formula; symmetry; system; method; remark; result; experiment
HfV2S3Se3; P3m1; constrained to the HfSn2S3Se3 lattice; PBEsol+SOC; -; "density of states within about 0.2 eV of the Fermi level 0.758 states/eV per atom; largest spin moment on one atom 1.394 μB; largest orbital moment on one atom, in size 0.033 μB"; -
InAl6P7; R3m; -; vdW-DF3-opt1; doubtful: it includes the strain energy of another functional's geometry; formation energy -0.58 eV per atom; -
Ti5V3; P4/mmm; -; r2SCAN meta-GGA; -; volume 15.7 Å³ per atom; -
Y2Ni8SnGe; Immm; -; PET-OMat-S (machine-learned potential); -; "shear modulus (Hill average) 60.77 GPa; Young's modulus (Hill average) 159.0 GPa; highest zone-centre vibration of the computed cell 312.2 cm⁻¹; energy of mixing from YNi4Sn and YNi4Ge in the Cmmm structure 4.828 meV/atom; Poisson's ratio (Hill average) 0.308; longitudinal speed of sound in a polycrystal 5.259 km/s"; -
Mg3ZnSeTe3; Cm; +1.5% equibiaxial strain in (100); HSE06 hybrid DFT; -; "longest distance from Se to its first shell of neighbours 2.666 Å; strain normal to the (100) plane -1.075 %"; -
KInO2; R-3m; -; r2SCAN meta-GGA; -; "lowest optical phonon at the zone centre (negative if imaginary) 115.7 cm⁻¹; mean electronic relative permittivity 3.602; long-wavelength refractive index (mean over directions) 1.898; birefringence (extraordinary less ordinary index) -0.169"; -
Pb2SnSTeSe; Imm2; -; r2SCAN meta-GGA; without LO-TO splitting; highest zone-center phonon 177 cm⁻¹; -
K2SeSO8; P1; -; DFT (PBEsol); -; bulk modulus 16 GPa; -
ZnInAl3; Cm; -; PET-OMAD-S (machine-learned potential); doubtful; formation energy 0.10 eV per atom; -
η-manganese(II) nitride; -; +3% equibiaxial strain in (001); HSE06 hybrid DFT; -; "density of states within about 0.4 eV of the Fermi level 0.147 states/eV per atom; highest zone-centre vibration of the computed cell 670.0 cm⁻¹; largest spin moment on one atom 3.974 μB; energy relative to the unstrained cell 17.94 meV/atom; mean in-plane stress, positive in tension 7.600 GPa"; unstrained Mn3N2 (I4/mmm): ordered moment = 3.4 μB (for Mn, 11 K, neutron powder diffraction)
Ti5Si; Cmmm; -; r2SCAN meta-GGA; -; "lattice constant a 3.907 Å; lattice constant b 12.98 Å; lattice constant c 3.813 Å; density 4.593 g/cm³; mean distance to the nearest neighbour 2.731 Å; mean distance from Si to its 12 nearest neighbours 2.815 Å"; -
SnGeSiO6; P312; -1.5% equibiaxial strain in (0001); optB88-vdW; -; "energy relative to the unstrained cell 7.085 meV/atom; mean in-plane stress, positive in tension -7.437 GPa"; -
Cu2InGaS4; I-42m; -; PBEsol+D3(BJ); -; formation energy -0.62 eV per atom; -
CuSn2; Pnnm; -; r2SCAN meta-GGA; -; formation energy 0.14 eV per atom; -
Si3C; C2/m; +0.75% equibiaxial strain in (001); GFN1-xTB (tight binding); -; volume 16.4 Å³ per atom; -
V3Al; P4/mmm; -0.8% equibiaxial strain in (100); HSE06 hybrid DFT; -; volume 13.5 Å³ per atom; -
WZ indium phosphide; -; -0.8% uniaxial strain parallel to [11-20]; r2SCAN meta-GGA; -; "energy relative to the unstrained cell 0.481 meV/atom; uniaxial stress, positive in tension -0.752 GPa"; -
H2SeCl; P1; at a pressure of 2 GPa; HSE06+D3(BJ); -; calculated smallest direct gap 3.862 eV; -
PdNiO2; R-3m; -0.5% biaxial strain in the (0001) plane; DFT (PBEsol); -; "density of states within about 0.2 eV of the Fermi level 0.604 states/eV per atom; mean Fermi velocity 3.135 10⁵ m/s; energy relative to the unstrained cell 0.494 meV/atom; mean in-plane stress, positive in tension -1.605 GPa"; -
Mg4GeSe5; I4/m; -; DFT (PBEsol); -; formation energy -1.05 eV per atom; -
antimony pentasulfide; Fdd2; -; evGW0@r2SCAN; -; calculated band gap 3.47 eV; -
Sc6In4GaSn; I4/mmm; -; DFT-LDA; -; calculated band gap 0.00 eV; -
Ti2Ag2InGa; P-6m2; -; PET-OMAD-S (machine-learned potential); -; formation energy -0.13 eV per atom; -
HgInI; F-43m; -; DFT-LDA; -; volume 35.0 Å³ per atom; -
Cd3ZnS2Se2; R3m; -; DFT (PBEsol); -; calculated band gap 0.70 eV; -
PtAu2Hg; Cmm2; -; DFT-LDA; -; calculated band gap 0.00 eV; -
AgZnGa6; P4/mmm; -; r2SCAN meta-GGA; -; formation energy 0.13 eV per atom; -
MgAs2; I4122; -; B1WC; -; calculated band gap 1.56 eV; -
Cr2MoSi; Ama2; -; r2SCAN meta-GGA; -; "density 7.612 g/cm³; mean distance to the nearest neighbour 2.363 Å; lattice constant a 4.605 Å; lattice constant b 6.573 Å; lattice constant c 6.574 Å; mean distance from Mo to its 14 nearest neighbours 2.698 Å"; -
Zr2SSeTe2; P3m1; +1.6% uniaxial strain along [11-20], other dimensions held; optB88-vdW; -; "density of states within about 0.2 eV of the Fermi level 0.519 states/eV per atom; energy relative to the unstrained cell 1.707 meV/atom; uniaxial stress, positive in tension 1.372 GPa"; -
AgGaCl4; I-4; -; r2SCAN meta-GGA; -; calculated smallest direct gap 3.816 eV; -
K2LiIrCl6; I4/m; -; HSE12s; -; volume 23.6 Å³ per atom; -